| crystal | symmetry | system | method | calculated VBM–CBM gap [eV] | experiment |
|---|---|---|---|---|---|
| rutile GeO2 | P42/mnm | - | HSE06@PBE | 3.0 | band gap = 4.68 eV (rutile) |
| ordered W0.5Mo0.5O3 | - | ultrathin sheet | HSE | 2.3 | - |
| LaYTe3 | P3m1 | - | HSE06@PBE | 1.3 | - |
| ordered AlP0.25As0.75 | Pmm2 | +2% biaxial strain in the (001) plane | GW (G₀W₀@PBE) | 1.8 | - |
| InGa3Sb2P6 | P-4m2 | - | GGA-PBEsol | 0.0 | - |
| InCu3O2 | R-3m | at 10 GPa | GGA-PBEsol | 0.0 | - |
| MoSeTe | P3m1 | +1.5% biaxial strain in the (0001) plane, other dimensions held | PBE0@PBE | 1.4 | - |
| PdAu3Sn | P3m1 | -0.75% biaxial strain in the (0001) plane | revTPSS | 0.0 | - |
| InAlCO | P63mc | - | GW (G₀W₀@PBE) | 1.1 | - |
| ScGaO3 | R32 | -2.4% biaxial strain in the (0001) plane | B3LYP+D3(BJ) | 6.0 | - |
| GaP (gallium phosphide) | R-3m | - | GW (G₀W₀@PBE) | 1.3 | GaP (phase not stated): band gap = 2.24 eV (indirect, approximate) |
| C-type lanthana | - | - | GGA-PBE | 3.5 | La2O3 (C-form, Ia-3): optical gap = 5.6 eV (film, onset of strong absorption, UV absorption edge) |
| HfSnS2Se2 | P3m1 | -3% biaxial strain in the (0001) plane | GW (G₀W₀@PBE) | 0.9 | - |
| GaAl3As3Sb | Imm2 | - | HSE | 1.0 | - |
| ordered Mg2Ge0.5Si0.5O4 | F-43m | - | PBE0 | 6.6 | - |
| VSiO4 | I41md | - | LDA | 0.0 | - |
| Tl3ClBr2 | P-6m2 | - | GGA-PBEsol | 1.7 | - |
| SnGeSi2O8 | Cmm2 | - | GW (G₀W₀@PBE) | 4.7 | - |
| ordered WS1.75Te0.25 | Cm | +0.8% uniaxial strain along [100] | HSE06@PBE | 1.3 | - |
| ordered Mg0.5Zn0.5Sn0.5Ge0.5O3 | R3 | at 6 GPa | PBE+D3 | 2.6 | - |
| FeSb2 (iron diantimonide) | Pa-3 | - | LDA | 0.0 | FeSb2 (marcasite, Pnnm): band gap = 0.03 eV (single crystal, electrical resistivity) |
| ordered In0.5Ga0.5Se0.75Te0.125S0.125 | Amm2 | +2% uniaxial strain along [010], other dimensions held | GGA-PBE | 0.0 | - |
| W2Ta | Fmmm | on the lattice of W2Mo | GGA-PBE | 0.0 | - |
| SrHgO2 | Pnma | - | r²SCAN+D4 | 0.8 | - |
| ordered AlTa0.5Nb0.5O4 | Cm | - | HSE06@PBE | 5.7 | - |
| Fe7Ni | Im-3m | +3% uniaxial strain along [110], other dimensions held | GGA-PBE | 0.0 | - |
| HgBr2 | P42/nmc | -1% biaxial strain in the (001) plane | TASK | 2.5 | unstrained HgBr2 (Cmc21): band gap = 3.3 eV |
| ordered GaSb0.75P0.25 | P-43m | on the lattice of In4Sb3P | LDA+SOC | 0.0 | - |
| monoclinic hafnia | - | - | r²SCAN | 4.6 | band gap = 5.7 eV (monoclinic) |
| MnFeSe2 | P-4m2 | - | r²SCAN | 0.0 | - |
| MoReSe4 | P-6m2 | at 2 GPa | r²SCAN+rVV10 | 0.0 | - |
| Sb2Te3 (antimony(III) telluride) | R-3m | +1.5% uniaxial strain along [11-20] | TASK | 0.0 | unstrained Sb2Te3 (rhombohedral tetradymite-type, R-3m): band gap = 0.24 eV (300 K, tunnelling spectroscopy) |